First-principles data

PBEsol run on Heusler TiCo2Al, tungsten dopant on a titanium site, 25% W finished: lattice constant a = 5.787 Å, mean dopant–neighbour distance over the 8 closest atoms = 2.487 Å, volumetric strain based on volume per atom = 1.289 %
r2SCAN run on tetragonal TlInTe2 finished: lattice constant a = 8.658 Å, unit cell dimension c = 7.281 Å [experiment: a = 8.48, c = 7.189 Å (tetragonal TlSe-type (B37), powder, X-ray diffraction)]
PBEsol run on AgSn2As3 (Cc, monoclinic) finished: lattice constant a = 7.336 Å, b-axis lattice constant = 12.81 Å, unit cell dimension c = 7.385 Å, ρ_calc = 5.777 g/cm³, average distance from each atom to its closest neighbor = 2.555 Å, β (conventional cell) = 109.2 deg
r2SCAN run on Hf4Zr3N8 (C2/m, monoclinic), tungsten dopant on a zirconium site (site 2 of 2), 1 in 6 finished: lattice constant a = 8.996 Å, b-axis lattice constant = 9.014 Å, unit cell dimension c = 6.362 Å, mean dopant–neighbour distance over the 6 closest atoms = 2.223 Å, volumetric strain based on volume per atom = -1.616 %
r2SCAN run on Zn2In3AlO8 (R-3m, rhombohedral), tin dopant on an indium site, 1 in 6 finished: lattice constant a = 6.242 Å, unit cell dimension c = 14.98 Å, mean dopant–neighbour distance over the 6 closest atoms = 2.094 Å, volumetric strain based on volume per atom = 1.186 %
r2SCAN run on Cu2C3S3 (P-1), Ge substituting for C (site 3 of 3), 1 in 12 finished: lattice constant a = 3.961 Å, b-axis lattice constant = 8.231 Å, unit cell dimension c = 8.300 Å, mean dopant–neighbour distance over the 2 closest atoms = 1.854 Å, volumetric strain based on volume per atom = 3.638 %
r2SCAN run on PtI2Br (C2/c, monoclinic) finished: lattice constant a = 6.945 Å, b-axis lattice constant = 11.91 Å, unit cell dimension c = 13.15 Å, ρ_calc = 6.585 g/cm³, average distance from each atom to its closest neighbor = 2.566 Å, β (conventional cell) = 101.3 deg
PBEsol run on Bi2Si3O9 (P63/m, hexagonal), lutetium dopant on a bismuth site, 1 in 4 finished: lattice constant a = 6.690 Å, unit cell dimension c = 9.757 Å, mean dopant–neighbour distance over the 3 closest atoms = 2.124 Å, volumetric strain based on volume per atom = -1.672 %
r2SCAN run on TaNb2CN2 (P3m1, trigonal), oxygen dopant on a carbon site (site 1 of 2), 1 in 8 finished: lattice constant a = 2.997 Å, unit cell dimension c = 16.64 Å, mean dopant–neighbour distance over the 6 closest atoms = 2.249 Å, volumetric strain based on volume per atom = -0.077 %
PBEsol run on HoCu2Si2 (I4/mmm, tetragonal) finished: lattice constant a = 3.924 Å, unit cell dimension c = 9.883 Å, ρ_calc = 7.601 g/cm³, average distance from each atom to its closest neighbor = 2.478 Å, minimum interatomic distance = 2.334 Å [experiment: a = 3.951, c = 9.972 Å (ThCr2Si2 type, powder, 300 K, X-ray diffraction)]
PBEsol run on La5Co2Te (Fmmm), Se substituting for Te, 1 in 4 finished: lattice constant a = 11.11 Å, b-axis lattice constant = 11.14 Å, unit cell dimension c = 13.35 Å, mean dopant–neighbour distance over the 10 closest atoms = 3.298 Å, volumetric strain based on volume per atom = -1.526 %
r2SCAN run on AgZn2GaSe4 (Pm, monoclinic), indium dopant on a gallium site, 1 in 4 finished: lattice constant a = 6.762 Å, b-axis lattice constant = 4.026 Å, unit cell dimension c = 7.146 Å, mean dopant–neighbour distance over the 4 closest atoms = 2.627 Å, volumetric strain based on volume per atom = 1.412 %
r2SCAN run on BeCu2SiTe4 (I-42m, tetragonal), selenium dopant on a tellurium site, 1 in 16 finished: lattice constant a = 5.787 Å, unit cell dimension c = 11.83 Å, mean dopant–neighbour distance over the 4 closest atoms = 2.390 Å, volumetric strain based on volume per atom = -1.387 %
r2SCAN run on Co2AuSn4 (R-3m, rhombohedral), copper dopant on a cobalt site, 1 in 8 finished: lattice constant a = 4.187 Å, unit cell dimension c = 26.97 Å, mean dopant–neighbour distance over the 8 closest atoms = 2.696 Å, volumetric strain based on volume per atom = 0.930 %
r2SCAN run on ZrTiSnS6, sheet finished: lattice constant a = 6.254 Å, vertical distance between the top and bottom atoms = 2.865 Å
r2SCAN run on SrCuTeF (P4/nmm, tetragonal) finished: lattice constant a = 4.240 Å, unit cell dimension c = 9.203 Å [experiment: a = 4.247, c = 9.2 Å (diffraction cell quoted from ICSD entry 183708)]